Calculated properties

MnPtSn (F$\bar{4}$3m), lattice fixed to that of UPtSn
functional: HSE03
density of states within about 0.2 eV of the Fermi energy: 0.509 states/eV per atom
degree of spin polarisation around E$_{F}$: -16.00 %
maximum atom-resolved spin moment: 4.582 Bohr magnetons
experimental value: unstrained MnPtSn (cubic half-Heusler, F-43m): ordered moment 3.52 μB (for Mn, 2 K, powder neutron diffraction)

barium hexafluoridorhodate(IV) (R$\bar{3}$m)
functional: AM05
remark: doubtful: the smearing may have much effect on the result
degree of spin polarisation around E$_{F}$: -91.47 %
maximum atom-resolved spin moment: 0.591 Bohr magnetons

Li4B4TeSSe6 (P1, No. 1)
functional: GGA-PBEsol
volume per atom: 18 Å³/atom

YScAu$_{2}$Si$_{2}$ (P3m1)
functional: RPA@r2SCAN
formation energy: -0.8 eV per atom

NaBe$_{2}$Zn$_{2}$P$_{3}$ (R3m), R3m-type order, 67% pairs of dissimilar atoms
functional: PBE0-1/3
remark: doubtful: it includes the strain energy of another functional's geometry
energy measured from that of the R$\bar{3}$m ordering with an unlike-pair fraction of 67%: -35.14 meV atom⁻¹

mitrofanovite Pt3Te4 (R-3m)
functional: TPSS
density of states within about 0.2 eV of the Fermi energy: 0.328 states/eV per atom

Co$_{7}$Ag (Fmm2), +3% (001) biaxial strain
functional: GGA-PBEsol
net magnetization: 1.4 μ_B/atom

C$_{32}$H$_{30}$O$_{8}$S$_{2}$ (P$\bar{1}$), under 1.5 GPa
functional: M05-2X
calculated band gap: 3.3 eV

RuSbP (Pmn21)
functional: HSE06
calculated band gap: 0.7 eV

BaEuAg$_{2}$Cu$_{2}$Ge$_{4}$ (C222), uniaxial [001] strain of +1%
functional: GGA-PBEsol
unit cell dimension a: 6.118 Å
b: 10.39 Å
length of lattice vector c: 6.229 Å
theoretical density: 7.738 g/cm3
mean nearest-neighbor separation: 2.687 Å
smallest first-neighbour distance of germanium: 2.488 Å

AgCd$_{2}$InSe$_{4}$ (Cm)
functional: PET-OMAD-S (machine-learned potential)
volume per atom: 28 Å³/atom

Ti$_{3}$NbCo$_{2}$ (P4/mmm)
functional: LDA
volume per atom: 14 Å³/atom

KTlO (C2/m), uniaxial [100] strain of -0.8%
functional: vdW-DF
calculated direct gap E$_{g}$,dir: 1.585 eV

CIN (Pmmn)
functional: rVV10
calculated direct gap E$_{g}$,dir: 3.603 eV

MnPd$_{3}$Ni$_{4}$ (I4/mmm)
functional: WC
density of states within about 0.2 eV of the Fermi energy: 1.207 states/eV per atom
degree of spin polarisation around E$_{F}$: -43.86 %
maximum atom-resolved spin moment: 3.389 Bohr magnetons

Pt2CoRu5Al8 (I4/mmm)
functional: r²SCAN
volume per atom: 13 Å³/atom

CuGa$_{2}$S$_{4}$ (P$\bar{3}$m1), lattice fixed to that of CrGa$_{2}$S$_{4}$
functional: rVV10
mean nearest-neighbor separation: 2.322 Å
mean bond length between the Cu site and its 6 nearest neighbours: 2.475 Å

CoNi$_{6}$Sb (P4/mmm), +1% (110) biaxial strain
functional: r²SCAN
density of states within about 0.2 eV of the Fermi energy: 0.922 states/eV per atom
degree of spin polarisation around E$_{F}$: -64.23 %
maximum atom-resolved spin moment: 2.093 Bohr magnetons
ΔE vs. the undeformed cell: 2.274 meV atom⁻¹
mean in-plane stress (negative in compression): 3.310 GPa

DyHO2 (P21/m)
functional: OFR2
net magnetization: 1.2 μ_B/atom

Ta$_{2}$Ag (Fmmm)
functional: r2SCAN+rVV10
density of states within about 0.2 eV of the Fermi energy: 0.628 states/eV per atom
average Fermi velocity: 4.705 10⁵ m/s

La$_{2}$AlGaO$_{6}$ (R$\bar{3}$)
functional: TASK
E$_{onset}$ (α = 10 μm⁻¹): 5.999 eV
power reflection coefficient at 589 nm: 10.92 %
index of refraction at 589 nm: 1.987
589 nm extinction coefficient: 0.000
index of refraction at 193 nm: 2.577
193 nm extinction coefficient: 0.381

Ga$_{5}$Al$_{3}$P$_{5}$As$_{3}$ (Pm)
functional: PET-OMat-S (machine-learned potential)
volume per atom: 22 Å³/atom

PtSTe (F$\bar{4}$3m)
functional: GGA-PBEsol
polycrystalline shear modulus in the Voigt-Reuss-Hill approximation: 22.17 GPa
VRH-averaged elastic modulus E: 57.35 GPa
elastic constant C$_{11}$: 66.34 GPa
elastic constant C$_{12}$: 36.29 GPa
elastic constant C$_{44}$: 28.77 GPa

CH$_{4}$N$_{2}$O (Pnma)
functional: rVV10
calculated band gap: 4.9 eV